First-principles data

[DFT (PBEsol)] RuGe2 in C2/m, monoclinic: density of states within about 0.2 eV of the Fermi level = 0.228 states/eV per atom, shear modulus (Hill average) = 99.96 GPa, Young's modulus (Hill average) = 248.8 GPa, Poisson's ratio (Hill average) = 0.245, longitudinal speed of sound in a polycrystal = 5.763 km/s, transverse speed of sound in a polycrystal = 3.351 km/s
[PET-MAD-S 1.6+D3(BJ) (machine-learned potential)] Al2MgO4 spinel, -1.6% biaxial strain parallel to (111): energy relative to the unstrained cell = 7.059 meV/atom, mean in-plane stress, positive in tension = -7.695 GPa
[HSE06 hybrid DFT] PtRu3Lu2 in R-3m, rhombohedral, using the La2Ru3Pt cell parameters: theoretical band gap = 0.00 eV
[r2SCAN meta-GGA] VZn2AcN4 in I-42m, tetragonal, under uniaxial strain of +1% in the [001] direction: theoretical band gap = 1.42 eV
[HLE17] Sr2Sc2Si2PN5 in P1: mean electron effective mass = 2.99 electron masses
[PET-MAD-S 1.6 (machine-learned potential)] TiGeO4 in Cmmm, orthorhombic, under uniaxial strain of -1.5% in the [001] direction: volume = 9.8 Å³ per atom
[r2SCAN meta-GGA] CsOsF6 in R-3m: net magnetic moment = 0.38 μB per atom
[rev-vdW-DF2] SiAsS in P-1, triclinic, under uniaxial strain of +1.2% in the [100] direction (remark: doubtful: it relaxed to a cell whose proportions differ from the given one's by over 8%): lowest optical phonon at the zone centre (negative if imaginary) = 106.8 cm⁻¹
[HSE06 hybrid DFT] rock-salt CsBr: theoretical smallest direct gap = 5.372 eV [experiment: CsBr (Pm-3m): band gap 7.3 eV]
[PET-OMat-S (machine-learned potential)] NbNi3 in Pmmn, +1.6% biaxial strain in the (010) plane, other dimensions held: energy relative to the unstrained cell = 9.170 meV/atom, mean in-plane stress, positive in tension = 7.181 GPa
[evGW0@r2SCAN] CuGa3As2Te2 in P-4m2, +1% biaxial strain in the (110) plane, other dimensions held: theoretical band gap = 0.58 eV
[r2SCAN meta-GGA] Nb4VCN4 in P-6m2: resistivity at 300 K = 23.5 μΩ cm